Calculated properties

## La$_{2}$Pd$_{4}$Ga$_{3}$Al$_{3}$ in P6/mmm, +2% biaxial strain in the (10-10) plane
DFT-PBEsol results
lattice constant c: 8.648 Å
density: 7.444 g/cm³
mean distance to the nearest neighbour: 2.706 Å
shortest distance from Al to its first shell of neighbours: 2.592 Å
longest distance from Al to its first shell of neighbours: 2.770 Å
strain normal to the (10-10) plane: -1.652 %

## TiSi in F$\bar{4}$3m
DFT-PBEsol results
volume: 23.4 Å³/atom

## SnSiO$_{4}$ in Cmmm, on the lattice of SnGeO4
rev-vdW-DF2 results
lowest optical phonon at the zone centre (negative if imaginary): 131.3 cm⁻¹

## ZrN in P6$_{3}$/mmc
DFT-PBE results
lattice constant a: 3.194 Å
lattice constant c: 5.495 Å
density: 7.199 g/cm³
mean distance to the nearest neighbour: 2.299 Å
shortest distance from Zr to its first shell of neighbours: 2.299 Å
longest distance from Zr to its first shell of neighbours: 2.299 Å
observed: ZrN (rock-salt (B1), Fm-3m): density = 7.34 g/cm³ (theoretical density from lattice constant)

## TaNbN$_{2}$ in C2, -1.2% uniaxial strain along [100]
WC results
remark: doubtful
mean electron effective mass: 0.47 m_e

## LiC in Immm, -2.25% biaxial strain in the (100) plane, other dimensions held
DFT (LDA) results
energy relative to the unstrained cell: 5.855 meV/atom
mean in-plane stress, positive in tension: -3.885 GPa

## TaNb6N7 in R-3m
DFT-PBE results
volume: 10.8 Å³/atom

## TaVCN in R3m
rSCAN results
remark: doubtful: it includes the strain energy of another functional's geometry
formation energy: -0.93 eV/atom

## BaFI in F$\bar{4}$3m
DFT-PBEsol results
density: 4.423 g/cm³
mean distance to the nearest neighbour: 3.257 Å
lattice constant a: 7.521 Å
mean distance from the F site to its 4 nearest neighbours: 3.257 Å
observed: BaFI (P4/nmm): density = 5.45 g/cm³ (Eu-doped)

## Sn$_{2}$ZnO$_{3}$, 2D sheet
vdW-DF-C09 results
remark: doubtful: it relaxed to a cell whose proportions differ from the given one's by over 8%
ionization energy: 5.12 eV

## TaNbVSi$_{6}$ in P2
rev-vdW-DF2 results
volume: 14.1 Å³/atom

## NaLaTi$_{2}$O$_{6}$ in P4/mmm
MACE-MPA-0+D3(BJ) (machine-learned potential) results
bulk modulus: 196 GPa

## GaAlS$_{3}$ in Cc, +1.5% biaxial strain in the (001) plane
DFT-r2SCAN results
longest distance from Al to its first shell of neighbours: 2.309 Å
strain normal to the (001) plane: -0.549 %

## CsCl-type LiAg in Pm-3m
DFT-PBE results
density of states within about 0.2 eV of the Fermi level: 0.295 states/eV per atom
shear modulus (Hill average): 13.04 GPa
Young's modulus (Hill average): 35.53 GPa
elastic constant C11: 46.97 GPa
elastic constant C12: 40.73 GPa
elastic constant C44: 30.15 GPa

## ReMo₃S₈ in P6̄m2
PBE+D3(BJ) results
net magnetic moment: 0.02 μB/atom

## LaSn$_{3}$ in Pm$\bar{3}$m, on the lattice of LaPb3
DFT-PBE results
bulk modulus: 34 GPa
observed: unstrained LaSn3 (Pm-3m): bulk modulus = 51.5 GPa (295 K, from elastic constants of the neutron phonon dispersion)

## AuO$_{2}$ in Fd$\bar{3}$m
DFT-PBE results
remark: doubtful
formation energy: 0.40 eV/atom

## GaAl3O6 in R3, on the lattice of ScAl3O6
DFT-PBE results
mean electron effective mass: 0.36 m_e

## GaB$_{3}$N$_{2}$P$_{2}$ in P3m1
DFT (LDA) results
hole mass (harmonic mean over directions): 0.402 m_e

## Li$_{4}$YTaO$_{6}$ in C2
PBE0@PBE results
calculated band gap: 6.59 eV

## LiMnSnO4 in Imma
PBE+U results
net magnetic moment: 0.00 μB/atom

## YScAl$_{2}$N$_{4}$ in Pmm2
DFT (LDA) results
hole mass (harmonic mean over directions): 0.433 m_e

## In$_{2}$GaAlN$_{4}$ in P2$_{1}$, +3% shear strain between [100] and [010]
DFT-PBEsol results
mean distance to the nearest neighbour: 1.963 Å
shortest distance from Al to its first shell of neighbours: 1.876 Å
longest distance from Al to its first shell of neighbours: 1.959 Å

## Hf$_{2}$ZrTiO$_{8}$ in Cmmm
PET-OMat-S (machine-learned potential) results
volume: 12.3 Å³/atom

## AgCuIn$_{2}$Se$_{2}$S$_{2}$ in P$\bar{4}$, +1.6% biaxial strain in the (100) plane
PET-MAD-S 1.6 (machine-learned potential) results
energy relative to the unstrained cell: 1.940 meV/atom
mean in-plane stress, positive in tension: 0.753 GPa

## Nb$_{5}$O$_{12}$ in C2, +1.6% biaxial strain in the (100) plane
MACE-MPA-0 (machine-learned potential) results
remark: doubtful: it relaxed to a cell whose proportions differ from the given one's by over 8%
volume: 17.3 Å³/atom

## Si$_{2}$CGe in I$\bar{4}$2d, -1.5% biaxial strain in the (100) plane
GFN1-xTB (tight binding) results
mean in-plane stress, positive in tension: -3.155 GPa

## SrPbRu$_{2}$O$_{6}$ in Fm$\bar{3}$m, on the lattice of SrCaRu2O6
PBEsol+U results
calculated band gap: 0.00 eV

## pyrite-type PdSe$_{2}$
PET-MAD-S 1.6 (machine-learned potential) results
lowest optical phonon at the zone centre (negative if imaginary): 68.99 cm⁻¹

## MgSn$_{5}$O$_{6}$ in Cm, +2.4% uniaxial strain along [010], other dimensions held
RPBE results
calculated band gap: 1.34 eV

## Ga$_{3}$TeS$_{2}$, 2D sheet, +3% uniaxial strain in its plane, at right angles to a shortest lattice vector
DFT-PBE results
energy relative to the unstrained cell: 5.381 meV/atom
uniaxial stress, positive in tension: 1.874 N/m

## MgZnO2 in Pmc21, +2% uniaxial strain along [100]
rigid-ion Morse (force field) results
energy relative to the unstrained cell: 1.228 meV/atom
uniaxial stress, positive in tension: 1.637 GPa